compound & space group & case & method & remark & result & experimental value \\
\hline
ZnAl2O4 spinel & Fd-3m & -3% biaxial strain in the (110) plane, other dimensions held & GGA-PBEsol & without LO-TO splitting & highest Γ-point phonon frequency 812 cm-1 & unstrained ZnAl2O4 (Fd-3m): highest zone-centre phonon = 758 cm⁻¹ (single crystal, Raman) \\
BaCF & C2/m, No. 12 & (001) biaxial strain, ε = +2.4% & r²SCAN+D3(BJ)-ATM & - & frequency of the lowest Γ-point optical mode (negative values denote imaginary frequencies) 56.98 cm-1; ε∞ (isotropic average) 2.764; mean long-wavelength refractive index 1.663 & - \\
HfFe5 & F-43m, No. 216 & under 2.5 GPa & optPBE-vdW & - & magnetic moment 1.71 μ_B/atom & - \\
AuAlSe2 & P-4m2 & - & r²SCAN+rVV10 & - & heat of formation -0.34 eV atom⁻¹ & - \\
SrCuAgTe2 & I-4m2, No. 119 & - & HSE06 & - & volume per atom 26.5 Å³ per atom & - \\
chalcopyrite MgSiAs2 & I-42d & - & DD-RSH-CAM & - & calculated energy band gap 1.84 eV & band gap = 1.83 eV \\
Cd2Zn3STe4 & R3m, No. 160 & - & r²SCAN & - & volume per atom 29.2 Å³ per atom & - \\
ZrSn2Se4Te2 & P3m1 & +1.5% biaxial strain in the (0001) plane & rVV10 & - & volume per atom 29.1 Å³ per atom & - \\
PbSnSeTe & Amm2, No. 38 & (010) biaxial strain, ε = -1% & r²SCAN+rVV10 & - & elastic strain energy 1.166 meV atom⁻¹; mean in-plane normal stress in the tension-positive convention -0.605 GPa & - \\
MgYCuZn & F-43m, No. 216 & - & GGA-PBEsol & - & volume per atom 18.3 Å³ per atom & - \\
BaLa & P-3m1, No. 164 & - & r²SCAN & doubtful & average band velocity magnitude at EF 2.176 10⁵ m/s & - \\
BaPb2Te3 & P-3m1, No. 164 & - & PET-OMAD-S (machine-learned potential) & - & c44 34.84 GPa; Poisson's ratio (Voigt–Reuss–Hill average) 0.275; isotropic aggregate VP 2.972 km/s; transverse wave speed cT in a polycrystalline solid 1.654 km/s; elastic Debye temperature θD 165.7 K & - \\
Nb3B4 & Immm & -2.4% biaxial strain in the (100) plane & MACE-MPA-0 (machine-learned potential) & without LO-TO splitting & highest Γ-point phonon frequency 815 cm-1 & - \\
manganese aluminium boride MAB phase & - & - & r²SCAN+rVV10 & - & volume per atom 8.9 Å³ per atom & volume = 9.35 Å³/atom (diffraction) \\
WPt3 & P6_3/mmc, No. 194 & - & rev-vdW-DF2 & doubtful: it includes the strain energy of another functional's geometry & heat of formation -0.22 eV atom⁻¹ & - \\
Rh4Bi4Se3S & R3, No. 146 & -0.8% [11-20] uniaxial strain & evGW0@PBEsol & - & calculated energy band gap 0.68 eV & - \\
SrPbSn2O6 & R3, No. 146 & -0.8% [0001] uniaxial strain & HSE06+BSE & - & binding energy of the lowest zero-momentum exciton 0.470 eV; energy of the lowest optically active exciton 3.374 eV; refractive index at 589 nm including excitonic effects 2.239 & - \\
Ti3VCr2N6 & C2/m, No. 12 & - & r²SCAN & - & magnetic moment 0.53 μ_B/atom & - \\
Ge2Sn3 & R3m & - & SG4 & - & volume per atom 29.7 Å³ per atom & - \\
RbNaMg2P2 & P4mm, No. 99 & in the KNaMg2P2 lattice & CAM-B3LYP & - & calculated energy band gap 4.89 eV & - \\
FrInO2 & I-42d, No. 122 & under uniaxial strain of +2% in the [100] direction, other dimensions fixed & r²SCAN+D3(BJ)-ATM & - & calculated direct gap Eg,dir 2.158 eV & - \\
InGaAlN3 & P3m1, No. 156 & under 10 GPa & HSE06 & - & calculated energy band gap 2.14 eV & - \\
AgTlGeF6 & P312 & -4.5% biaxial strain in the (0001) plane, other dimensions held & GGA-PBEsol & doubtful: two programs disagree under PBEsol & elastic strain energy 24.05 meV atom⁻¹ & - \\
In2Al2P3As & P-4m2, No. 115 & -1.5% [110] uniaxial strain & GGA-PBEsol & without LO-TO splitting & highest Γ-point phonon frequency 416 cm-1 & - \\